DFT results

| formula | symmetry | case | functional | volume [Å³ per atom] | expt. |
|---|---|---|---|---|---|
| Ta$_4$NbW | C2/m | (010) plane strained biaxially by +1.6% | r2SCAN | 18 | - |
| Be2ZnCdSe4 | I-4 | - | PET-OMat-S (machine-learned potential) | 21 | - |
| YNiHgGe2 | I-4m2 | +0.75% biaxial strain in the (001) plane | MACE-MPA-0 (machine-learned potential) | 19 | - |
| Cu$_2$InAlO$_4$ | P2/m | - | MS0 | 12 | - |
| Ag$_2$Ru$_5$ | I4/mmm | - | N12 | 14 | - |
| LaAgSb | I4$_1$md | - | PBEsol | 27 | - |
| BaAgGa | P4/nmm | - | PBEsol | 27 | - |
| TiTaGe | I4/mmm | - | r2SCAN | 17 | - |
| Au$_4$ZnGe$_2$ | P4/mmm | - | r2SCAN | 18 | - |
| Ag2CdSnS4 | Pm | +4.5% uniaxial strain along [100] | r2SCAN+rVV10 | 25 | - |
| NbRh$_3$Ga$_2$ | P4/mmm | - | PBEsol | 14 | - |
| epsilon-indium(III) sulfide | - | (11$\bar{2}$0) plane strained biaxially by -2% | r2SCAN | 22 | unstrained In2S3 (R-3c): volume 21.83 Å³/atom (diffraction) |
| Cd$_2$Sn$_2$P$_3$Sb | C2 | - | PET-OMAD-S (machine-learned potential) | 27 | - |
| Al2PAs | P-4m2 | -3% biaxial strain in the (110) plane | r2SCAN | 21 | - |
| CaZn$_2$Si$_2$ | P6$_3$/mmc | - | PET-OMAD-S (machine-learned potential) | 19 | - |
| CaZn3O4 | Pm-3m | - | rigid-ion Morse (force field) | 11 | - |
| InSc$_2$Zr | P4/mmm | - | WC | 22 | - |
| BaY$_2$Se$_3$ | P$\bar{3}$m1 | - | r2SCAN | 27 | - |
| ScInSSe | R3m | - | PBEsol | 23 | - |
| NbTe | P63/mmc | - | r2SCAN+SOC | 22 | - |
| TaTiGeSi$_3$ | C2 | - | HISS | 14 | - |
| TiIrHgAl | F$\bar{4}$3m | - | PET-OMat-S (machine-learned potential) | 16 | - |
| HgZn$_4$SSe$_4$ | R3m | - | Stillinger-Weber (force field) | 23 | - |
| Mg$_2$Cd$_3$HgS$_6$ | P3m1 | - | r2SCAN | 25 | - |